First-principles data

[HSEsol] Pb3SnS2Se2 in Pmm2, +1.5% uniaxial strain along [100], other dimensions held: calculated direct band gap = 0.352 eV
[HISS] UFe₄Si₄ in I4/m, (001) in-plane biaxial strain of +3.6% (remark: not the ground state): calculated band gap = 0.00 eV
[DFT-r2SCAN] FeHf₂Si₂ in P4/mbm: DOS within ~0.2 eV of EF = 0.620 states/eV per atom
[vdW-DF2] Zr2NiSi in P-1 (remark: doubtful: it includes the strain energy of another functional's geometry): relative energy vs. Pmma ordering = -32.14 meV per atom
[r2SCAN+D3(BJ)] C₁₂H₁₁Cl₃CoN₆ in P1̄, pressurized to 1 GPa: atomic volume = 11.0 Å³ per atom; vs experiment: C12H11Cl3CoN6 (P-1) at ambient pressure: volume 11.87 Å³/atom (100 K, diffraction)
[DFT-r2SCAN] MgIn₂HfN₄ in P2/m: avg. NN distance at the In site (6 neighbors) = 2.323 Å
[DFT-PBEsol] Au₂AgSn in R3m: formation energy per atom = 0.00 eV atom⁻¹
[DFT-r2SCAN] HfSi6CGe6 in Cm: atomic volume = 19.5 Å³ per atom
[PET-MAD-S 1.6 (machine-learned potential)] ScPd6Sn2 in P-62m: B0 = 123 GPa
[rVV10] W₂ReS₆ in P6̄m2: DOS within ~0.2 eV of EF = 0.445 states/eV per atom
[SevenNet-l3i5 (machine-learned potential)] La₂Ga₂In₂O in I4/mmm: B0 = 45 GPa
[DFT-HSE06] Mg₃Nb₂O₈ in C2/m: strong-absorption edge at α = 10 × 10⁴ cm⁻¹ = 6.417 eV, reflectivity at 589 nm = 9.935 %, refractive index at 589 nm = 1.921, Im(ñ) at 589 nm = 0.000, refractive index at 193 nm = 2.737, Im(ñ) at 193 nm = 0.149
[M06-SX] 2H-BaNiO₃, (0001) in-plane biaxial strain of +1%: calculated direct band gap = 3.811 eV
[DFT (LDA)] ScICl in C2/m: calculated band gap = 0.00 eV
[revTPSS] Pt₅NiZn₄ in P4/mmm (remark: doubtful: it includes the strain energy of another functional's geometry): formation energy per atom = -0.44 eV atom⁻¹
[DFT-r2SCAN] MnMoCo6Ga4 in I4/mmm: DOS within ~0.4 eV of EF = 0.518 states/eV per atom, spin polarisation in the vicinity of the Fermi level = 27.90 %, maximum site-projected spin moment = 3.377 μB